In the lab, In (I4/mmm) shows a volume of 26.14 Å³/atom (diffraction). With r2SCAN meta-GGA, we obtain for In in I4/mmm, #139 an atomic volume of 26.3 Å³/atom.